First-principles data

La₄Ru in Pbcm, #57; r2SCAN; density 6.56 g/cm³; energy above competing phases 72 meV/atom; cohesive energy 4.58 eV/atom; states at Fermi level 1.13 per eV per atom
ZrTaC₂ in R3̄m, #166; r2SCAN; density 10.26 g/cm³; energy above competing phases -19 meV/atom; cohesive energy 8.09 eV/atom; states at Fermi level 0.27 per eV per atom
LiRh₃₁ in Pm3̄m, #221, element: Li; r²SCAN, harmonic; root-mean-square displacement of Li along one axis at 298 K by r2SCAN 0.096 Å
cubic perovskite BaNbO₃; r²SCAN+rVV10; net moment 0.00 μB/atom
LaNi₃B in Imma, #74; r2SCAN; surface energy of the lowest termination of the easiest face 1.03 J/m²; work function of the lowest termination of the easiest face 2.84 eV
wolframite-type MgWO₄; r²SCAN+U; theoretical band gap 3.95 eV; vs measured: band gap 4.95 eV (77 K, excitation threshold of thermally stimulated luminescence)
Bi₃In₅O₁₂ in Ia3̄d, #230; NEVPT2; energy of Cr³⁺'s ⁴T2 band 2.108 eV; energy of Cr³⁺'s ⁴T1(F) band 3.13 eV
SrTiSi₃O₉ (112̄0) in P6̄c2, #188; r2SCAN; surface energy 1.55 J/m2
LiPdBi in F-43m; r2SCAN; theoretical band gap 0.00 eV
Ba₃CdNb₂O₉ in P3̄m1, #164; a fit to the RPA's screening (on r²SCAN's bands); inverse range of the screening 1.41 Å⁻¹
BaMg3Sn9 in C2/m; r2SCAN; energy of formation -0.09 eV/atom
La₄Ga₂O in I4/mmm, #139; r2SCAN; bulk modulus 59 GPa
BaZnS₂ in Pnma, #62; r²SCAN+rVV10; energy of formation -1.70 eV/atom
PdCu₃Ga₈ in P4/mmm, #123; r2SCAN; shear modulus 41 GPa; Young's modulus 109 GPa
ZrCoGa in P6̄2m, #189; r2SCAN; root-mean-square Fermi velocity 2.47 10⁵ m/s; plasma frequency along a 2.08 eV; plasma frequency along b 2.08 eV; plasma frequency along c 3.15 eV
Zr₅TiN₆ (131) in C2/m, #12; r2SCAN; work function 2.20 eV
W2Mo3Si3 in Ibam; r2SCAN; shear modulus 134 GPa; Young's modulus 345 GPa
Ga₂BiTe in P4/mmm, #123; PBEsol; shear modulus 21 GPa; Young's modulus 57 GPa
Ba2AsS3I in Pnma; r²SCAN+rVV10; volume 30.0 Å³/atom
InAsS₃ in Cmc2₁, #36; r²SCAN+rVV10; net moment 0.00 μB/atom
SrCoAl₄ in Pmma, #51; r2SCAN; theoretical band gap 0.00 eV
CuSn₂Sb₃ in Cc, #9; r2SCAN; density 5.80 g/cm³; energy above competing phases 18 meV/atom; cohesive energy 2.98 eV/atom; states at Fermi level 0.06 per eV per atom
beta-CdP₂ in P4₃2₁2, #96, Pd interstitial (Pdᵢ); r²SCAN, against HSE06's band edges; defect's donor level, below the conduction-band bottom 1.58 eV; defect's deepest level, from the nearer band edge 0.56 eV
Ti₄NiBi₂ in I4/mcm, #140; r2SCAN; bulk modulus 89 GPa